First-principles data

SCAN gives TiAl (P-6m2) an E_form of -0.30 eV atom⁻¹. In the lab, TiAl (P4/mmm) shows a formation enthalpy of -72.81 kJ/mol, or -0.3773 eV/atom.

r2SCAN gives InGa2Al2N5 (R3m) a mh* (harmonic average over directions) of 0.673 mₑ.